Calculated properties

With MS2, we obtain for ZrFe2Ga (Fm-3m) (on the lattice of TiFe2Ga) a net moment of 0.16 μB/atom.

With r2SCAN+rVV10, we obtain for Fe2Ga (I4/mcm) a net moment of 1.70 μB/atom.

Calculations on VH4O2Cl2 (C2/m) with RS-DDH (remark: not the ground state) yield a net moment of 0.33 μB/atom.

Calculations on SrPbFeBiO6 (F-43m) with OFR2 (remark: not the ground state) yield a net moment of 0.30 μB/atom.

With HSE06 hybrid DFT, we obtain for Mg3VO4 (P2/c) (-2.4% biaxial strain in the (100) plane) a net moment of 0.00 μB/atom.

With TM, we obtain for MnFe7 (Fm-3m) a net moment of 2.72 μB/atom.

Calculations on TiCo5 (P-62m) with AM05 (remark: doubtful) yield a net moment of 0.81 μB/atom.

Calculations on ZrSc2Fe3Pt6 (C2/m) with PBEsol+SOC yield a net moment of 0.62 μB/atom.

With HSE06+D3(BJ), we obtain for CuF3 (C2/m) (-0.8% biaxial strain in the (001) plane) a net moment of 0.50 μB/atom.

With r2SCAN+SOC, we obtain for MoFe2ScN (P4/mmm) a net moment of 0.00 μB/atom.

With r2SCANh, we obtain for Ca5VO6 (C2/m) (-2% uniaxial strain along [010]) (remark: not the ground state) a net moment of 0.25 μB/atom.

Calculations on Fr2Mn2BrCl5 (Amm2) (+2.4% uniaxial strain along [100], other dimensions held) with HSE06 hybrid DFT (remark: not the ground state) yield a net moment of 1.00 μB/atom.

Calculations on VReS3Se (P3m1) (on the lattice of WReS3Se) with r2SCAN+D3(BJ) yield a net moment of 0.26 μB/atom.

Calculations on Ir2CoNi (C2/m) with BLYP yield a net moment of 0.62 μB/atom.

Calculations on VRhSb (F-43m) (at 7.5 GPa) with r2SCAN+SOC yield a net moment of 0.33 μB/atom.

With HSE06 hybrid DFT, we obtain for Co2Fe3 (C2/m) (-1.2% biaxial strain in the (001) plane) a net moment of 2.61 μB/atom.

In experiments on unstrained MnCo2Al (Fm-3m), the saturation moment per atom is 0.99 μB (polycrystal, 5 K, SQUID magnetometry). Calculations on L21 MnCo2Al (+1.6% biaxial strain in the (001) plane, other dimensions held) with r2SCAN-L yield a net moment of 1.02 μB/atom.

With r2SCAN meta-GGA, we obtain for Ba2CuAuO4 (P4/mmm) (remark: doubtful) a net moment of 0.07 μB/atom.

When NdPt2 (Fd-3m) is measured, the saturation moment per atom is 0.703 μB. With DFT-LDA, we obtain for cubic Laves phase NdPt2 a net moment of 1.11 μB/atom.

With DFT-LDA, we obtain for Sr2Fe2OS2Cl2 (I4/mmm) (+2% uniaxial strain along [001]) a net moment of 0.88 μB/atom.

Calculations on BaFe2SbAs (I4mm) (on the lattice of BaMn2SbAs) with PBEsol+SOC yield a net moment of 0.18 μB/atom.

Calculations on L10-ordered IrMn (+1.8% shear strain between [110] and [001]) with HSE06 hybrid DFT yield a net moment of 0.00 μB/atom.

With HSEsol, we obtain for TaFePtPd (I-4m2) (-1% biaxial strain in the (001) plane) a net moment of 0.54 μB/atom.

With PBEsol+SOC, we obtain for LiMn3S4F2 (P-3m1) (-2% uniaxial strain along [11-20]) a net moment of 1.19 μB/atom.